At the DFT (LDA) level, wurtzite HgTe [P63mc] shows an average volume per atom of 32.5 A^3/atom. Experimentally, HgTe (F-43m) has a volume of 33.85 Å³/atom (diffraction).

At the DFT-PBE level, AlAs2In4Sb3 [R3m] shows an average volume per atom of 32.4 A^3/atom.

At the DFT-PBEsol level, wurtzite MgTe [P63mc] (-2.4% biaxial strain in the (0001) plane) shows an average volume per atom of 32.5 A^3/atom. In experiments on unstrained MgTe (P63mc), the volume is 33.00 Å³/atom (diffraction).

According to MACE-MPA-0+D3(BJ) (machine-learned potential), Se3W [P-421m] ((001) biaxial strain, ε = +0.8%) (remark: doubtful: it relaxed to a cell whose proportions differ from the given one's by over 8%) has an average volume per atom of 29.9 A^3/atom.

According to DFT-PBEsol, AgInNi [P3m1] has an average volume per atom of 15.9 A^3/atom.

At the DFT-PBE level, Rh2Se3 [R-3c] (at 1.5 GPa) shows an average volume per atom of 19.1 A^3/atom.

According to AM05, Ag [Im-3m] has an average volume per atom of 17.0 A^3/atom. Experimentally, Ag (Fm-3m) has a volume of 17.06 Å³/atom (diffraction).

At the PET-OMat-S (machine-learned potential) level, BiDyPt [F-43m] shows an average volume per atom of 25.5 A^3/atom.